First-principles data

NbTaY₂O₈ [C2], uniaxial strain ε = -2.4% along [100] by MACE-MPA-0 (machine-learned potential) -> volume 12.6 Å³/atom
InNiAuMn [F4̄3m] by PBEsol -> volume 15.4 Å³/atom
SnCdSSe [P4/mmm], P = 1 GPa by PBE -> volume 23.8 Å³/atom
rock-salt GeS by PET-MAD-S 1.6 (machine-learned potential) -> volume 19.9 Å³/atom [experiment: GeS (Pnma): volume 20.54 Å³/atom (diffraction)]
InGa5P6 [P3m1] by GFN1-xTB (tight binding) -> volume 22.9 Å³/atom
SnGeF₈ [C2/m], uniaxial strain ε = -1% along [010] by PBE+D3(BJ) -> volume 13.2 Å³/atom
Al3GaS6 [R3], +2.25% uniaxial strain along [0001] by PBE -> volume 18.1 Å³/atom
GaSc₂N₃ [P3̄m1] by LDA -> volume 10.3 Å³/atom
TaScO₄ [Cmmm], biaxial ε_∥ = -1.2%, (001) plane by MACE-MPA-0 (machine-learned potential) -> volume 12.0 Å³/atom
Nb₃Zr₂CN₄ [Immm], biaxial ε_∥ = -2%, (001) plane by MACE-MPA-0 (machine-learned potential) -> volume 11.5 Å³/atom
WMnSb₂ [P3̄m1], P = 4.5 GPa by PBE -> volume 19.5 Å³/atom
HfZr2SnS8 [C2/m], -3% biaxial strain in the (001) plane by PET-OMAD-S+D3(BJ) (machine-learned potential) -> volume 20.4 Å³/atom
FeMn [Pm3̄m] by r2SCAN -> volume 11.8 Å³/atom
ZrBa₂Te₄ [I4/mmm] by RPBE -> volume 40.2 Å³/atom
ZnMgGe₂O₄ [Pm], Pm ordered phase, 50% dissimilar pairs by PBEsol -> volume 13.9 Å³/atom
Ti₂ZrPb₃O₉ [Pm], biaxial ε_∥ = +2.25%, (001) plane by PBEsol -> volume 13.5 Å³/atom